Simulation summary

According to MS2, MgNaSb [#129] ((001) plane strained biaxially by -2.4%) has a mean atomic volume of 26 Å^3/atom. When unstrained MgNaSb (P4/nmm) is measured, the volume is 27.57 Å³/atom (diffraction).
At the DFT-PBEsol level, rock-salt SY [#225] shows a C44 of 25.45 GPa, a Poisson's ratio ν_H in the Hill approximation of 0.293, a longitudinal wave speed c_L in a polycrystal of 5.895 km s⁻¹, a S-wave velocity of the polycrystalline material of 3.188 km s⁻¹ and a Θ_D (elastic) of 388.6 K. Experimentally, SY (Fm-3m) has a C44 of 30 GPa, a Poisson's ratio of 0.284 (single crystal, isotropic average of ultrasonic single-crystal elastic constants), a longitudinal speed of sound of 5794 m/s (NaCl type, polycrystal), a transverse speed of sound of 3181 m/s (NaCl type, polycrystal) and a Debye temperature of 387 K (NaCl structure, from elastic constants, from measured elastic constants).